Computed values

compound; symmetry; case; theory; result; measured
CsDy2Ru6Ge4As2; I4/mmm; -; r2SCAN; ΔHf -0.65 eV per atom; -
Pt2Bi3; R-3c; (0001) surface, slab: large; RPBE; "DFT-RPBE adsorption energy E_ads of H 0.35 eV; adsorption energy of OOH calculated with the RPBE functional 3.95 eV; relative adsorption energy Ead(H) − Ead(OOH) at the RPBE level -3.59 eV"; -
LiMg5Nb5O17(SO4); P1; -; r²SCANh; ΔHf -2.74 eV per atom; -
SrLa12Sn2TcO24; P1; -; HSE06; theoretical bandgap energy 2.95 eV; -
KNi2CoO4; Cmmm; -; r²SCAN+U+rVV10; volume 10.0 Å^3/atom; -
WO3; P41212; -; r²SCAN+U; theoretical bandgap energy 3.26 eV; WO3 (P21/c): band gap 2.8 eV (n-type)
GdAcUO6; P21/m; -; r2SCAN; ΔHf -3.63 eV per atom; -
NiB; I41/amd; -; r2SCAN; magnetic moment per atom 0.00 μB per atom; -
Ti4CuGa7Al4; Immm; -; r2SCAN; volume 15.0 Å^3/atom; -
NiBe3Zn2; R-3m; -; r2SCAN; bulk modulus K 140 GPa; -
HgBeTe2; I-42d; (102) surface; r²SCAN+rVV10; surface formation energy 0.39 J/m^2; -
WAl2; I4/mmm; -; PBEsol; "ρ 8.71 g/cm^3; E_compound − E_competing phases 206 meV atom⁻¹; total DOS at the Fermi energy 0.84 per eV per atom"; -
La2Cu2O5; Pm; -; r²SCAN+U; "maximum magnetic moment on an individual atom 0.63 Bohr magnetons; μ0M 0.00 T; energy of the lowest non-ferromagnetic order relative to the ferromagnetic state -22 meV per magnetic atom"; -
U2V2O9(SeO4)2; P-1; -; r²SCAN+rVV10; ΔHf -2.09 eV per atom; -
TiMo6S14Br12; R-3m; -; r²SCAN+D4; magnetic moment per atom 0.00 μB per atom; -
NaCa6MnW8O32; P1; -; r²SCAN+U+rVV10; theoretical bandgap energy 1.31 eV; -
W7Sb8S14; P3; -; HSE06; "theoretical smallest direct gap 1.21 eV; theoretical E_gap with SO coupling 0.89 eV"; -
Ca4WO7; P21; (001) surface; r2SCAN; ionization energy 4.75 eV; -
Cs8Mg32Sb3As21; P4mm; -; r2SCAN; "shear elastic modulus 20 GPa; Young's modulus (Y) 48 GPa"; -
Hg8VMo7O32; P2; -; r2SCAN; ΔHf -1.56 eV per atom; -
PbCu15Zn8AlSi7Te32; P1; -; HSEsol; theoretical bandgap energy 0.31 eV; -
Sr9In2As6Te3; C2/m; -; HSE06; theoretical bandgap energy 1.54 eV; -
LiIn2AlSb2Te2; P-421m; -; r²SCAN+rVV10; magnetic moment per atom 0.00 μB per atom; -
Ta5N6; P63/mcm; -; r2SCAN; bulk modulus K 309 GPa; bulk modulus 287 GPa (powder, synchrotron XRD in a diamond anvil cell to 41 GPa)
Ni3O4; Cmmm; (201) surface; the study of adsorption in HSE06 (starting from r²SCAN's structures); adsorption energy E_ads of H at the HSE06 level -2.16 eV; -
Ac2TeSe; Fd-3m; -; r²SCAN+rVV10; volume 34.1 Å^3/atom; -
WSe; P63/m; -; r2SCAN; magnetic moment per atom 0.00 μB per atom; -
NaTa12Nb4W5Se2; P4/mmm; -; r2SCAN; ΔHf -0.21 eV per atom; -
MgZnO2; I41/amd; -; an optimally tuned hybrid (PBE-based); "tuned short-range exact-exchange mixing parameter 28.7 %; Wannier function spread (tuning orbital) 0.88 Å²"; -
La2W2O9; P21/c; N-on-O substitution; r2SCAN; "acceptor emission bandwidth at RT 0.70 eV; Huang-Rhys factor of the defect 19.5"; -
Be2GeSiN4; Pmc21; -; r2SCAN; ΔHf -1.07 eV per atom; -
TlNb3O8; Pmmn; -; r2SCAN; ΔHf -2.66 eV per atom; -